With DFT-r2SCAN, we obtain for the (010) surface of Zr2NbCN2 (Imm2) (4.5 Å film) a mean nearest-neighbor separation of 2.178 Å, a height difference between the highest and lowest nuclei in the film of 2.359 Å and a min. internuclear distance of 2.100 Å. Calculations on Bi substituting for Mg in MgCr2O4 (I41/amd) (1 in 4) with DFT-r2SCAN yield a lattice parameter a of 6.027 Å, a lattice parameter c of 8.443 Å, a mean dopant–neighbour distance over the 4 closest atoms of 2.182 Å and a ΔV/V (per-atom volumes) of 5.776 %. With PBE0@PBE, we obtain for the point defect N_O in alpha-Al2O3 (1 of 24 replaced) a computed largest energy gap near the Fermi level of 4.335 eV, a computed HOMO-LUMO gap of 3.605 eV, a total spin magnetic moment of the cell of 1 μB and a largest atomic spin magnetic moment of 0.267 μB. In the lab, undoped Al2O3 (R-3c) shows a band gap of 9.0 eV. With DFT-PBE, we obtain for orthorhombic Sn2Si6GeC7 (No. 44) a cell volume per atom of 13.1 Å^3/atom. Calculations on rhombohedral Bi2Se3 (No. 166) with PBE+D3(BJ) yield an E_f of -0.40 eV atom⁻¹. When it is measured, the formation enthalpy is -33.45 kcal/mol (298 K, thermochemical measurement). Calculations on graphite (C) (P63/mmc) with rVV10 (remark: doubtful: the k-mesh, or the interpolation on it, may be too coarse) yield a cell volume per atom of 8.9 Å^3/atom. When it is measured, the volume is 8.82 Å³/atom (diffraction). Calculations on the neutral point defect Si_Ge (site 5 of 5) in orthorhombic ordered Si0.5Ge0.5 (No. 44) (30-atom supercell, Si-rich conditions) with r2SCAN+rVV10 (remark: doubtful: it includes the strain energy of another functional's geometry) yield a formation energy E_f of 0.05 eV. Calculations on the point defect Ga_Si in low quartz (SiO2) (1 of 9 replaced) with r2SCAN+D3(BJ) yield a total spin magnetic moment of the cell of 1 μB and a largest atomic spin magnetic moment of 0.179 μB. With DFT-PBE, we obtain for a neutral C interstitial in FeCoNi (I4mm) (27-atom cell, from the pure elements) (remark: doubtful) a formation energy E_f of 0.56 eV. With DFT-PBE, we obtain for an orthorhombic InGaAlAs3(100) slab (No. 44) (4.2 Å thick film) a mean nearest-neighbor separation of 2.468 Å, a height difference between the highest and lowest nuclei in the film of 2.747 Å and a min. internuclear distance of 2.419 Å. Calculations on a 2D sheet of trigonal GeSSe (No. 156) (2 ML) with r2SCAN+D3(BJ) yield a cleaving energy of 0.33 J/m^2. Calculations on orthorhombic Bi2SO5 (No. 39) with HSE06@PBE yield a computed largest energy gap near the Fermi level of 3.909 eV and a computed HOMO-LUMO gap of 3.909 eV. Calculations on the point defect Ag_Zn in rhombohedral ordered Mg0.8Zn0.2O (No. 166) (1 of 4 replaced) with DFT-r2SCAN yield a lattice parameter a of 2.992 Å, a lattice parameter c of 36.75 Å, a mean dopant–neighbour distance over the 6 closest atoms of 2.247 Å and a ΔV/V (per-atom volumes) of 1.686 %. With DFT-r2SCAN, we obtain for the neutral point defect v_Bi in maldonite (Au2Bi) (24 atoms/cell) a N(E) within ~0.4 eV of E_F of 0.316 states/eV per atom. Calculations on the (010) surface of TiSi (Cmmm) (4.1 Å film) with DFT-PBEsol yield a work function φ of 3.71 eV. With PBE+D3(BJ), we obtain for monoclinic ordered MoS0.75Te1.25 (No. 6) a N(E) within ~0.4 eV of E_F of 0.380 states/eV per atom. With DFT-PBE, we obtain for orthorhombic TiCoCu2 (No. 47) a net magnetization of 0.10 μB/atom. With DFT-PBEsol, we obtain for Au substituting for Ni (site 2 of 3) in Ni3Cu3Al2 (P-4m2) (1 in 12) a lattice parameter a of 3.654 Å, a lattice parameter c of 6.959 Å, a mean dopant–neighbour distance over the 12 closest atoms of 2.595 Å and a ΔV/V (per-atom volumes) of 2.123 %. With DFT-PBE, we obtain for orthorhombic HfTiC (No. 65) an E_f of -0.68 eV atom⁻¹. With MACE-MPA-0 (machine-learned potential), we obtain for a neutral Ni-on-Cu antisite in Ag3CuNi2Sn2 (Amm2) (32-atom cell, from the pure elements) a formation energy E_f of 0.00 eV. Calculations on the point defect Sc_Lu in trigonal LuYO3 (No. 156) (1 of 6 replaced) with SevenNet-l3i5 (machine-learned potential) yield a substitution energy E_sub of 0.50 eV. Calculations on the neutral point defect v_Al in tetragonal RuCuAl4 (No. 123) (supercell size: 24 atoms, reference: pure elements) with DFT-PBEsol yield a formation energy E_f of 1.62 eV. With DFT-PBEsol, we obtain for the point defect P_N (next to 3 Hf and 3 Zr) in trigonal HfZrTiN3 (No. 156) (P doping level: 16.7%) a N(E) within ~0.4 eV of E_F of 0.349 states/eV per atom. Calculations on the point defect Ga_Zn (site 5 of 6) in monoclinic Zn6S5Te (No. 8) (1 of 12 replaced) with DFT (LDA) (remark: doubtful: it includes the strain energy of another functional's geometry) yield a substitution energy E_sub of 1.38 eV.